BrClNa$_2$ [#166] was studied in PET-OMat-S+D3(BJ) (machine-learned potential), where its mean atomic volume equals 23.6 Å³ per atom. Within r2SCAN, CoGeNiSi [#31] is found to have a mean atomic volume of 12.4 Å³ per atom. O$_5$Ta$_2$ [#59] was studied in MACE-MPA-0 (machine-learned potential) (remark: doubtful), where its mean atomic volume equals 14.2 Å³ per atom. In the lab, O5Ta2 (Pmmm) shows a volume of 12.73 Å³/atom (diffraction). CSi$_{10}$Sn [#21] was studied in PBEsol, where its mean atomic volume equals 18.8 Å³ per atom. Within PET-OMAD-S+D3(BJ) (machine-learned potential), BiSb3Se2Te4 [Cm] is found to have a mean atomic volume of 28.5 Å³ per atom. Within r2SCAN, LaRu2As2 [I4/mmm] is found to have a mean atomic volume of 19.1 Å³ per atom. Within PET-OMAD-S+D3(BJ) (machine-learned potential), Cd$_4$S$_3$Te [#215] is found to have a mean atomic volume of 26.1 Å³ per atom. Hf$_2$N$_2$O [#12] was studied in PBEsol, where its mean atomic volume equals 11.7 Å³ per atom.